crystal, symmetry, functional, calculated VBM–CBM gap [eV], measured
Cl1 Cs4 Sb1, "P4/mmm, #123", HSE06, 0.62, -
TlTaF6, R-3m, HSE06, 6.23, -
Zr6RuSn2, P-6, r2SCAN, 0.00, -
B2 Li3 O6 Sc1, "P2₁/c, #14", DD-r2SCANH, 8.85, -
ordered Rb₀.₂Li₀.₈Cl, "I4̄, #82", HSE06, 6.68, -
S12 Sn2 Ti5, "C2/m, #12", r2SCAN+rVV10, 0.25, -
Cs1 F6 Mg1 Sc1, "Imma, #74", HSE06, 8.57, -
As2 Cu1 Rb1 Ti1, "I4̄m2, #119", HSE06, 1.03, -
Au4 Cd2 Sr1, "I4/mmm, #139", r2SCAN, 0.00, -
B2 thallium(I) chloride, -, DD-r2SCANH with spin-orbit coupling, 3.03, "band gap = 3.2 eV (single crystal, luminescence excitation spectra)"
Cs2SrF4, Pbam, HSE06, 7.50, -
Ga2 Sr1 Te4, "I422, #97", HSE06, 1.03, "Ga2 Sr1 Te4 (I4/mcm): band gap = 0.93 eV (powder, 295 K, diffuse reflectance)"
phosphorus trichloride (PCl₃), "P1̄, #2", r2SCAN+D4, 3.80, -
Na2 S2 Zn1, "Ibam, #72", HSE06, 3.63, -
As1 Ir2 Sn1 Sr1, "P4/nmm, #129", r2SCAN, 0.00, -
Ruddlesden–Popper antiperovskite Li₇O₂Br₃, -, r2SCAN, 5.28, -
Ca1 Cs2 Sn1 Te4, "I4̄2m, #121", HSE06, 2.03, -
Ca7 Ir3, "Im3̄m, #229", r2SCAN, 0.00, -
Li1 O4 Rb1 W1, "I4̄, #82", HSE06, 6.37, -
Ca2 Cl1 P1, "R3̄m, #166", HSE06, 2.29, -
Cd1 Zr1, "P4/nmm, #129", r2SCAN, 0.00, -
NaRhZn2P, P4/nmm, HSE06, 0.00, -
B1 Br1 F4 Mg1, "C2/c, #15", HSE06, 6.31, -
Ba1 Cs1 O6 Pa1 Zr1, "F4̄3m, #216", HSE06, 5.10, -